First-principles data

Q: What does r2SCAN meta-GGA give for Nb3Co2Cu in P-3m1, trigonal?
A: The atomic volume is 14.2 Å^3/atom.

Q: What does GGA-PBEsol give for VWTaO6 in P42nm, tetragonal (remark: not the ground state; doubtful)?
A: The atomic volume is 10.9 Å^3/atom.

Task: estimate the HSE06 hybrid DFT result for BaSI in C2/m, monoclinic.
Answer: atomic volume 37.5 Å^3/atom

Task: estimate the PET-OMAD-S (machine-learned potential) result for In2Ga2BAs5 in I-4m2, tetragonal (+3% uniaxial strain parallel to [110]).
Answer: atomic volume 22.9 Å^3/atom

Q: What does PBEsol+D3 give for GaAl2P2As in I-4m2?
A: The atomic volume is 21.0 Å^3/atom.

Q: What does GGA-PBEsol give for Ga3AlP2Sb2 in Cmm2, orthorhombic?
A: The atomic volume is 24.2 Å^3/atom.

Task: estimate the MS-B86bl result for MgYGaGe2 in P3m1, trigonal.
Answer: atomic volume 22.0 Å^3/atom

Task: estimate the GGA-PBEsol result for AgZn2GaSe4 in I-42m, tetragonal (+2.4% uniaxial strain parallel to [110]).
Answer: atomic volume 23.5 Å^3/atom

Q: What does HSE06 hybrid DFT give for beta-PdCu (-1.5% isotropic strain within the (111) plane)?
A: The atomic volume is 13.2 Å^3/atom.
In the lab, unstrained PdCu (Pm-3m) shows a volume of 13.34 Å³/atom (diffraction).

Q: What does PET-MAD-S 1.6 (machine-learned potential) give for Ti2TaWN2 in P4mm, tetragonal?
A: The atomic volume is 12.2 Å^3/atom.

Q: What does HSE06 hybrid DFT give for KNCO in R3m?
A: The atomic volume is 20.4 Å^3/atom.

Task: estimate the HSE12s result for Pt6CdAg3 in Pm (+2.25% biaxial strain in the (010) plane).
Answer: atomic volume 16.4 Å^3/atom

Task: estimate the r2SCAN meta-GGA result for cubic BaFeO3 in Pm-3m (at 3 GPa).
Answer: atomic volume 12.0 Å^3/atom
Experiment gives BaFeO3 (R3m) at ambient pressure a volume of 13.08 Å³/atom (293 K, diffraction).

Q: What does optB88-vdW give for Pt5Au in P4/mmm, tetragonal?
A: The atomic volume is 16.1 Å^3/atom.

Q: What does r²SCAN+rVV10 give for ScNi in Pm-3m, cubic?
A: The atomic volume is 15.4 Å^3/atom.
In experiments on it, the volume is 15.94 Å³/atom (diffraction).

Task: estimate the r2SCAN meta-GGA result for Zr2RhZn in Fm-3m.
Answer: atomic volume 18.1 Å^3/atom